r2SCAN meta-GGA gives NaZrMnH₆ [P3m1, trigonal] a formation energy of -0.24 eV/atom.

r2SCAN+rVV10 predicts that Rb₂NaAlSb₂ [Ibam, orthorhombic] has a formation energy of -0.61 eV/atom.

r2SCAN meta-GGA predicts that L10 FePt [P4/mmm, tetragonal] has a formation energy of -0.34 eV/atom. Experiment gives it a formation enthalpy of -45.9 kJ/mol, or -0.238 eV per atom (give or take 0.02).

r2SCAN+rVV10 predicts that RbZn₂Cl₅ [P31m, trigonal] has a formation energy of -1.67 eV/atom.

r2SCAN meta-GGA predicts that RhIn2 [P4/mmm] has a formation energy of -0.42 eV/atom.

r2SCAN meta-GGA predicts that Cs9Mo6Re5O40 [P2] (no spin) has a formation energy of -2.11 eV/atom.

r2SCAN meta-GGA predicts that ScNi4Tl [F-43m] has a formation energy of -0.25 eV/atom.

r2SCAN+rVV10 gives Rb₂TlBiF₆ [R3, rhombohedral] a formation energy of -2.63 eV/atom.

r2SCAN meta-GGA predicts that Ta₂CN [P6₃/mmc, hexagonal] has a formation energy of -0.91 eV/atom.

HSE06 hybrid DFT predicts that SrCdAsH [P3m1, trigonal] has a formation energy of -0.67 eV/atom.

r2SCAN meta-GGA gives BaPb₃ [Pm3̄m, cubic] a formation energy of -0.46 eV/atom. Experiment gives BaPb3 (R-3m) a formation enthalpy of -42 kcal/mol, or -0.455 eV/atom (298 K).

HSE06+D3 gives Ga2Te11(NH2)2 [P1] a formation energy of -0.21 eV/atom.

vdW-DF-cx predicts that NbReO₆ [R3, rhombohedral] has a formation energy of -2.07 eV/atom.

r2SCAN meta-GGA gives Sc₆Rh₃₀Ge₁₉ [Pm, monoclinic] a formation energy of -0.67 eV/atom.

r2SCAN+rVV10 predicts that ZrSeS [P2₁/m, monoclinic] has a formation energy of -1.68 eV/atom.

r2SCAN meta-GGA predicts that A15 Mo₃Si [Pm3̄n, cubic] has a formation energy of -0.33 eV/atom. As measured, it has a formation enthalpy of -116.5 kJ/mol, or -0.3019 eV/atom (cubic).